Calculated properties

Zr5Al3 [I4/mcm, tetragonal] / r²SCAN / bulk modulus 107 GPa
Sc2Ti3Ge4 [P21/c, monoclinic] / r²SCAN / bulk modulus 112 GPa
rock-salt scandium monoselenide [Fm-3m, cubic] / r2SCAN+rVV10 / bulk modulus 92 GPa
Ba5Sb2O2 [P4/mmm, tetragonal] / r²SCAN / bulk modulus 40 GPa
Y7NbMo8F48 [P-1, triclinic] / r2SCAN+U / bulk modulus 7 GPa
Ti8Sn [I4/mmm] / r2SCAN+rVV10 / bulk modulus 113 GPa
Hf2Co2Ga [P4/mbm] / r²SCAN / bulk modulus 140 GPa
Co4Ni3 [I4/mmm, tetragonal] / r²SCAN / bulk modulus 217 GPa
MgZn4Te5 [P3m1, trigonal] / r²SCAN / bulk modulus 46 GPa
Zr2Te [P63/mmc, hexagonal] / r²SCAN / bulk modulus 96 GPa
FeSiB [Pnnm] / r²SCAN / bulk modulus 152 GPa
Fe3Co4 [I4/mmm, tetragonal] / r²SCAN / bulk modulus 197 GPa
silver chromium diselenide [R3m, rhombohedral] / r²SCAN / bulk modulus 71 GPa; vs lab value: bulk modulus 57.8 GPa (roughly, at room temperature, from ultrasonic speeds of sound)
HoCo4Ni [P-6m2, hexagonal] / r²SCAN / bulk modulus 156 GPa
LiTlTe2 [I-42d] / r2SCAN+rVV10 / bulk modulus 26 GPa
Pt12Si5 [P4/n] / r²SCAN / bulk modulus 219 GPa